Simulation summary

Task: estimate the DFT (PBEsol) result for stolzite (WPbO$_4$).
Answer: unit-cell edge length a 5.465 angstrom, lattice parameter c 11.91 angstrom, density ρ 8.499 g/cm^3, mean NN distance 1.932 angstrom and shortest nearest-neighbor distance 1.800 angstrom
Experimentally, it has a = 5.468, c = 12.064 Å (powder X-ray diffraction) and a density of 8.23 g/cm³ (scheelite, single crystal, X-ray density, X-ray diffraction).

Task: estimate the r²SCAN+D3(BJ) result for S on a lattice site ($\mathrm{S_{Se}}$) in t-Se (1 out of 27) (remark: doubtful).
Answer: unit-cell edge length a 4.330 angstrom